First-principles data

r²SCAN+U run on FeTi2O5 (Cmcm) finished: volume = 12 Å³ per atom [expt.: volume = 11.62 Å³/atom (diffraction)]
r²SCAN run on monoclinic Cr₂Fe₅Li₅O₁₂ (C2) finished: largest atomic moment = 3.83 μB, magnetisation = 0.00 T, lead of parallel spins over the best other order = -57 meV per magnetic atom
r²SCAN+U run on cryolite-type CuF₆Na₃ finished: volume = 12 Å³ per atom
diffusion Monte Carlo on cohesion (with LDA's fixed nodes, against r²SCAN) run on Be2TeSe (P-4m2) finished: correction by diffusion Monte Carlo to the cohesive energy = -0.12 eV per atom
PBEsol+DMFT at 600 K run on Li2Ta3N5 (C2/m) finished: magnetic ions' share of the states at the poorer edge of the gap by DMFT, taken as 0 if there is no gap or a wide band sets it = 0.00 %
r²SCAN run on osarsite (OsAsS) (P21/c) finished: density = 10.03 g/cm³, energy above competing phases = -50 meV/atom, cohesive energy = 5.09 eV/atom [expt.: density = 10.03 g/cm³ (arsenopyrite type, 298 K, X-ray density)]
DD-r²SCANH with spin-orbit coupling run on orthorhombic Ga₄O₇Sn (Pmn2₁) finished: excess of the least direct gap over the band gap by DD-r2SCANH = 0.35 eV
r²SCAN run on G-phase Co₁₆Si₇Ta₆ finished: bulk modulus = 244 GPa